Computed values

Formula  Symmetry  Functional  Volume per atom [Å3/atom]  measured
Al2B2N2AsP  Pmm2  PBE+D3(BJ)  14.5  -
AlGa  P4/mmm  DFT (PBEsol)  16.8  -
alpha-cesium lead triiodide  -  PBE+D3(BJ)  50.0  CsPbI3 (Pnma): volume 44.39 Å³/atom (293 K, diffraction)
Hf2TiS6  C2/m  rev-vdW-DF2  20.9  -
cubic potassium fluorosilicate  Fm-3m, no. 225  DFT (PBEsol)  14.6  volume 14.99 Å³/atom (diffraction)
antifluorite potassium selenide  -  r2SCAN meta-GGA  37.8  volume 37.69 Å³/atom (diffraction)
lithium hydride  Fm-3m, no. 225  DFT (PBE)  8.1  volume 8.45 Å³/atom (diffraction)
quartz (silicon dioxide)  P3₁21, no. 152  DFT (PBEsol)  12.8  volume 12.54 Å³/atom (diffraction)